Simulation summary

DFT (PBEsol) predicts that a Fe-for-Pd substitution (Fe_Pd) in TaPd2 [Immm, orthorhombic] (1 in 18) has a DOS within ~0.4 eV of EF of 0.656 states/eV per atom, a spin polarization P close to the Fermi level of -10.46 %, a cell spin magnetic moment of 1.694 μB and a max. atomic spin moment ms of 1.922 μB. PBEsol+SOC predicts that the (110) surface of Sc2FeIn [P4/mmm] (6.7 Å film) (remark: doubtful: it includes the strain energy of another functional's geometry) has an E_surf of 1.7 J m⁻². DFT (PBEsol) predicts that Hf6CuAs2 [P-62m] has an enthalpy of formation of -0.6 eV atom⁻¹. rev-vdW-DF2 gives the neutral Si vacancy (V_Si) (next to 1 Ge, 1 Si and 2 Sn) in Sn3Ge3Si [Cm, monoclinic] (42-atom cell) (remark: doubtful: a label or description may not fit the structure that was computed) a DOS within ~0.4 eV of EF of 0.211 states/eV per atom. hybrid DFT (HSE06) predicts that perovskite RbUO3 has a calculated energy separation between the highest filled and lowest empty states of 3.400 eV and a max. atomic spin moment ms of 0.879 μB. In experiments on it, the ordered moment is 0.2 μB (for U, roughly, at a low temperature, by neutron diffraction, on a powder). hybrid DFT (HSE06) predicts that the Cs2HOCl (010) surface [P21/m, monoclinic] (9.3 Å film) has a calculated min. direct gap of 4.596 eV. r²SCAN+D3(BJ) predicts that Sb2SSeTe [Cm, monoclinic] has an atomic volume of 28 Å3/atom. MS1 predicts that the MgRuGa (110) surface [I4mm, tetragonal] (13.5 Å film) has an E_vac − EF of 4.2 eV. DFT-LDA predicts that Bi2Te2Se [P21/m, monoclinic] (remark: doubtful: it includes the strain energy of another functional's geometry) has an enthalpy of formation of -0.1 eV atom⁻¹. Experiment gives Bi2Te2Se (R-3m) a formation enthalpy of -112 kJ/mol. optB86b-vdW+SOC gives Ag2MoBr6 [R-3, rhombohedral] a magnetic moment of 0.2 μ_B/atom. DFT (PBEsol) gives the PdNi4Cu4 (001) surface [I4/mmm, tetragonal] (7.1 Å film) an E_vac − EF of 4.9 eV. optB88-vdW gives a sheet of Pb2CdO2Cl2 [C2/m] (2 layers) an E_vac − E_CBM of 3.3 eV. DFT (r2SCAN) gives a neutral O interstitial in Y5Ag2In [I4/mcm] (32-atom cell) a DOS within ~0.4 eV of EF of 1.034 states/eV per atom. DFT-LDA gives the neutral Cu vacancy (V_Cu) (next to 4 Ag and 8 Cu) in Ag6Cu5Al [Amm2, orthorhombic] (36-atom cell) a DOS within ~0.4 eV of EF of 0.309 states/eV per atom. HSEsol predicts that the MgCd3SSe3 (010) surface [Cm, monoclinic] (4.2 Å film) has a calculated bandgap of 3.3 eV. hybrid DFT (HSE06) predicts that a S-for-O substitution (S_O) in Ba2LaRhO6 [Fm-3m, cubic] (1 in 18) has a DOS within ~0.4 eV of EF of 0.007 states/eV per atom, a cell spin magnetic moment of 6 μB and a max. atomic spin moment ms of 1.107 μB. rev-vdW-DF2 predicts that a N-for-Ge substitution (N_Ge) (site 2 of 2) in SnGe2Si9 [R3, rhombohedral] (1 in 8) has a calculated energy separation between the highest filled and lowest empty states of 0.074 eV. DFT (PBEsol) gives a Ga-for-Hg substitution (Ga_Hg) in In4HgSeTe2 [P2/m, monoclinic] (1 in 4) a DOS within ~0.4 eV of EF of 0.365 states/eV per atom. r²SCAN+D3(BJ)-ATM gives a neutral Ta interstitial (Ta_i) in VTaO4 [C2/m, monoclinic] (36-atom cell) a cell spin magnetic moment of 17 μB and a max. atomic spin moment ms of 2.201 μB. r²SCAN+SOC predicts that the neutral Y vacancy (V_Y) (next to 3 P and 3 S) in Y8P3S4 [C2/m, monoclinic] (30-atom cell, from the pure elements) (remark: doubtful) has a formation enthalpy of 3.4 eV. optB88-vdW predicts that Ir2ZnGa [Cmmm, orthorhombic] has a DOS within ~0.4 eV of EF of 0.266 states/eV per atom. r²SCAN+D3(BJ) predicts that a neutral S vacancy in BaSO4 [Pnma] (48-atom cell) has a cell spin magnetic moment of 6 μB and a max. atomic spin moment ms of 1.527 μB. DFT (r2SCAN) gives a Si-for-Ga substitution (Si_Ga) (next to 4 Cu, 4 Ga and 2 Pd) in Pd2Cu3Ga8 [Cmmm, orthorhombic] (1 in 16) a substitution energy E_sub of 0.4 eV. PET-OMAD-S (machine-learned potential) gives Nb2GaN [P63/mmc] a frequency of the lowest Γ-point optical mode (negative values denote imaginary frequencies) of 80.69 1/cm.